Task: estimate the PBEsol+D3(BJ) result for CdZnS2 in Pna21 (remark: doubtful: it includes the strain energy of another functional's geometry).
Answer: formation energy per atom -0.75 eV atom⁻¹

Q: What does r²SCANh give for Ga$_{6}$AsP$_{5}$ in C222 (uniaxial [010] strain of +1.6%)?
A: The calculated band gap is 2.17 eV.

Task: estimate the r2SCAN meta-GGA result for LaSn in Cmcm.
Answer: mean atomic volume 32.3 Å³/atom

Q: What does SevenNet-0 (machine-learned potential) give for Co$_{2}$PdNi$_{9}$ in P4/mmm?
A: The compression modulus is 217 GPa.

Q: What does DFT (PBEsol) give for ordered Mg$_{0.4}$Hg$_{0.6}$Te in I$\bar{4}$m2?
A: The calculated min. direct gap is 0.284 eV.

Task: estimate the r2SCAN meta-GGA result for HfSiC$_{2}$ in P3m1.
Answer: mass density 7.304 g cm⁻³, average distance from each atom to its closest neighbor 1.957 angstrom, lattice constant a 3.342 angstrom, lattice constant c 27.11 angstrom and Hf-site bond length averaged over the 4 nearest neighbours 2.118 angstrom

Task: estimate the DFT (PBEsol) result for FeCo$_{5}$Ga$_{2}$ in I4/mmm.
Answer: magnetic moment 1.13 μB/atom

Q: What does rVV10 give for C2H5O3Re in P21/c (at 6 GPa)?
A: The effective mass of electrons is 2.57 m₀.

Q: What does PET-OMat-S (machine-learned potential) give for Sr$_{2}$FeIr$_{4}$Ge$_{3}$ in P$\bar{4}$m2?
A: The mean atomic volume is 18.9 Å³/atom.

Task: estimate the DFT (PBEsol) result for LaGaO3 in Imma.
Answer: compression modulus 179 GPa
In experiments on LaGaO3 (Pnma), the bulk modulus is 165 GPa (second-order Birch-Murnaghan fit to published V-P data).

Q: What does HSE06 hybrid DFT give for Sr$_{2}$HfPtO$_{6}$ in C2/m?
A: The calculated band gap is 3.51 eV.

Q: What does r²SCAN+D3(BJ) give for V2Hf2S5Se3 in Pm?
A: The electronic density of states near the Fermi level (within about 0.4 eV) is 0.389 states/eV per atom, the spin polarisation in the vicinity of the Fermi level is 76.79 % and the max. atomic spin moment m$_{s}$ is 1.333 Bohr magnetons.

Task: estimate the r2SCAN meta-GGA result for AgC$_{5}$N$_{6}$H$_{3}$ in P2$_{1}$/c (uniaxial [001] strain of -1.2%).
Answer: mean atomic volume 10.8 Å³/atom
In the lab, unstrained AgC5N6H3 (P21/c) shows a volume of 10.72 Å³/atom (273 K, diffraction).

Task: estimate the SG4 result for TlHBr$_{2}$ in I4/mcm.
Answer: mean atomic volume 27.1 Å³/atom

Task: estimate the HSE06 hybrid DFT result for CrSi2 in Fddd.
Answer: calculated min. direct gap 1.104 eV and median optical excitation energy 4.171 eV
Experiment gives CrSi2 (P6222) a smallest direct gap of 0.67 eV (optical absorption).

Task: estimate the rev-vdW-DF2 result for In$_{2}$AlGaSe$_{6}$ in R3m.
Answer: direction-averaged hole mass m$_{h}$ (harmonic mean) 0.691 m₀